Computed values

| compound | symmetry | theory | result | observed |
|---|---|---|---|---|
| TiPd8Cu2 | C2/m | DFT-r2SCAN | minimum Pd–Cu interatomic distance 2.65 Å; minimum Ti–Pd interatomic distance 2.66 Å | - |
| Ti2Co3Si | P63/mmc | DFT-r2SCAN | Re(ε) at 633 nm 3.4; imaginary permittivity ε″ at 633 nm 24 | - |
| Ruddlesden–Popper SnCs$_{2}$I$_{2}$Cl$_{2}$ | I4/mmm | DFT-HSE06 | computed energy gap 2.02 eV | optical gap = 2.62 eV |
| InAu$_{3}$Mg$_{2}$Gd$_{3}$ | Amm2 | DFT-r2SCAN | DOS at E$_{F}$ with SOC 0.59 per eV per atom | - |